Calculated properties

formula & symmetry & case & method & remark & result & lab value \\
\hline
octalithium stannate (Li$_{8}$SnO$_{6}$) & #148 & at 9 GPa & WC & - & volume 8.3 Å³ per atom & Li8SnO6 (R-3) at ambient pressure: volume = 8.77 Å³/atom (diffraction) \\
Sr$_{4}$Ga$_{2}$PN & #38 & - & r2SCAN & - & volume 28.6 Å³ per atom & - \\
MgPb3 & Pm-3m & - & PBE & doubtful & density of states within about 0.2 eV of the Fermi level 0.339 states/eV per atom & - \\
Fe$_{5}$Co$_{4}$Ni intermetallic & #123 & - & PBEsol & - & density of states within about 0.2 eV of the Fermi level 0.923 states/eV per atom; spin polarisation near the Fermi level -66.44 %; largest spin moment on one atom 2.822 μB & - \\
tantalum niobium oxide (TaNbO$_{5}$) & #11 & -3.6% uniaxial strain along [010] & PET-OMat-S (machine-learned potential) & - & energy relative to the unstrained cell 13.20 meV/atom; uniaxial stress, positive in tension -8.115 GPa & - \\
Ba3TaTi2O9 & Cmmm & - & SevenNet-l3i5 (machine-learned potential) & - & formation energy -3.05 eV per atom & - \\
CuPt-ordered In$_{0.5}$Ga$_{0.5}$Sb & - & - & r2SCAN & without LO-TO splitting & highest zone-center phonon 208 cm⁻¹ & - \\
NaCl-type yttrium antimonide & - & - & PBE & - & volume 29.8 Å³ per atom & volume = 29.28 Å³/atom (diffraction) \\
Ge3Si3N8 & Cc & -1.2% biaxial strain in the (001) plane & PBE & - & energy relative to the unstrained cell 4.254 meV/atom; mean in-plane stress, positive in tension -4.828 GPa & - \\
wurtzite indium nitride & #186 & -4.5% biaxial strain in the (10-10) plane & HSE06 & - & calculated band gap 0.73 eV & unstrained InN (P63mc): band gap = 0.69 eV \\
SnZnPF & #123 & - & LDA+U & - & density of states within about 0.2 eV of the Fermi level 0.366 states/eV per atom & - \\
hafnium titanium niobium nitride (Hf$_{2}$Ti$_{2}$NbN$_{5}$) & #8 & - & r2SCAN & - & density of states within about 0.2 eV of the Fermi level 0.294 states/eV per atom & - \\